| formula | space group | case | theory | result | experiment |
|---|---|---|---|---|---|
| beryllium monoxide | #62 | compare: structure | LDA | V_LDA 6.87 Å^3/atom; LDA formation energy -3.030 eV atom⁻¹ | BeO (P63mc): volume 6.90 Å³/atom (diffraction); BeO (bromellite, P63mc): formation enthalpy -608.35 kJ/mol (298.15 K) |
| InAlO3 | Pnma | compare: mixture | LDA | V_LDA 9.54 Å^3/atom; LDA formation energy -2.617 eV atom⁻¹ | - |
| hafnium(II) oxide | #189 | compare: mixture | LDA | V_LDA 11.92 Å^3/atom; LDA formation energy -2.943 eV atom⁻¹ | - |
| LiAlO2 | Pnma | compare: structure | LDA | V_LDA 7.49 Å^3/atom; LDA formation energy -3.042 eV atom⁻¹ | LiAlO2 (P41212): volume 10.52 Å³/atom (diffraction), formation enthalpy -1190 kJ/mol, or -3.08 eV/atom (298 K, Kubaschewski's thermochemical tables) |
| ZnMn4N5 | I4/m | compare: mixture | LDA | V_LDA 8.36 Å^3/atom; LDA formation energy -0.279 eV atom⁻¹; largest atomic magnetic moment in the local density approximation 2.38 Bohr magnetons | - |
| Ga2Li | #194 | compare: mixture | LDA | V_LDA 15.99 Å^3/atom; LDA formation energy -0.277 eV atom⁻¹ | - |